Computed values

Task: estimate the r2SCAN result for In3AlP2As2 (Amm2) (+0.5% uniaxial strain along [001]) (remark: without LO-TO splitting).
Answer: highest-frequency Γ mode without LO–TO splitting 361 cm^-1

Task: estimate the PET-OMat-S (machine-learned potential) result for cubic intermetallic AuGa7 (No. 225).
Answer: mean atomic volume 18.8 Å³/atom

Task: estimate the PBEsol result for V4ZnSnC2 (P-6m2).
Answer: lowest zone-centre optic mode frequency (negative when imaginary) 83.60 cm^-1

Q: What does PBEsol give for tetragonal intermetallic Ag2CuRu (No. 119)?
A: The ν (Hill average) is 0.370, the polycrystalline longitudinal sound velocity is 4.444 km s⁻¹, the polycrystalline transverse sound velocity is 2.019 km s⁻¹ and the Debye temperature from elastic constants is 276.9 K.

Q: What does PBEsol give for tetragonal LaLuCu2O2Se2 (No. 99)?
A: The mean atomic volume is 16.4 Å³/atom.

Task: estimate the HSE06 result for BaPtBiO6 (P312) (-0.5% uniaxial strain along [11-20]) (remark: doubtful: the cell isn't fully relaxed).
Answer: DOS within ~0.2 eV of EF 0.391 states/eV per atom, E_strained − E_unstrained -5.652 meV atom⁻¹ and applied uniaxial stress (σ > 0 for tension) 0.196 GPa

Q: What does r2SCAN give for orthorhombic LaLuAg2Cu2Zn6 (No. 44) (+0.8% biaxial strain in the (010) plane)?
A: The lowest zone-centre optic mode frequency (negative when imaginary) is 51.87 cm^-1.

Task: estimate the MACE-MPA-0 (machine-learned potential) result for CaAuZn2Pb (I4mm).
Answer: lowest zone-centre optic mode frequency (negative when imaginary) 37.42 cm^-1

Task: estimate the HSE06 result for τ-manganese aluminum (-1.6% biaxial strain in the (110) plane) (remark: doubtful; without LO-TO splitting).
Answer: highest-frequency Γ mode without LO–TO splitting 275 cm^-1

Task: estimate the HSE06 result for MgCd2Ge3As6 (C2).
Answer: E_form -0.16 eV per atom

Experimentally, TaNi2 (I4/mmm) has a volume of 13.23 Å³/atom (diffraction).
Task: estimate the LDA result for tetragonal intermetallic TaNi2 (No. 139).
Answer: mean atomic volume 12.5 Å³/atom

Q: What does LDA give for tetragonal ordered In0.2Al0.8Sb (No. 119)?
A: The electron effective mass is 0.25 m₀.

Q: What does rMS-RPBEl give for orthorhombic intermetallic Ni3Pd3In2Sn4 (No. 44) (remark: doubtful: it includes the strain energy of another functional's geometry)?
A: The E_form is -0.39 eV per atom.

Task: estimate the PBEsol+D3(BJ) result for orthorhombic Tl4InP3S3 (No. 25) (remark: doubtful: it includes the strain energy of another functional's geometry).
Answer: E_form 0.01 eV per atom

Q: What does HSE06 give for La2ZnGe (Fm-3m) (remark: without LO-TO splitting)?
A: The highest-frequency Γ mode without LO–TO splitting is 138 cm^-1.

Q: What does GLLB-SC give for tetragonal B2PAs (No. 115) (-0.75% biaxial strain in the (100) plane)?
A: The calculated band gap is 1.53 eV.

Q: What does MACE-MPA-0 (machine-learned potential) give for BaMg2Cu2 (I4/mmm) (remark: without LO-TO splitting)?
A: The highest-frequency Γ mode without LO–TO splitting is 221 cm^-1.

Task: estimate the r2SCAN result for orthorhombic Cs2SiP2 (No. 72) (on the lattice of Cs2GeP2).
Answer: mean distance to the closest neighbouring atom 2.825 angstrom and Si-site bond length averaged over the 4 nearest neighbours 2.307 angstrom

Experiment gives ZnO (P63mc) a refractive index of 2 (visible). Experiment gives ZnO (wurtzite, P63mc) an electronic permittivity of 3.72 (low temperature).
Q: What does r2SCAN give for tetragonal zinc(II) oxide (No. 87)?
A: The lowest zone-centre optic mode frequency (negative when imaginary) is 71.18 cm^-1, the mean electronic dielectric constant ε∞ is 3.697 and the mean long-wavelength refractive index is 1.923.

Task: estimate the PBEsol result for rhombohedral sodium scandium telluride (NaScTe2) (No. 166) (remark: doubtful).
Answer: ε(0) 19.5

Task: estimate the PBEsol+SOC result for tetragonal iron aluminum germanide (Fe2AlGe) (No. 123).
Answer: DOS within ~0.4 eV of EF 0.887 states/eV per atom, largest single-site spin moment (m_max) 0.077 μB, largest orbital moment magnitude on any atom 0.005 μB and formation energy referenced to the Pm-3m phases of FeAl and FeGe -62.18 meV atom⁻¹

Q: What does rVV10 give for hexagonal tantalum tungsten sulfide (TaWS4) (No. 187)?
A: The calculated band gap is 0.00 eV.

Task: estimate the rSCAN result for trigonal In3AsSb2 (No. 156).
Answer: calculated band gap 0.00 eV

Task: estimate the BEEF-vdW result for LaLuPt2 (Amm2).
Answer: calculated band gap 0.00 eV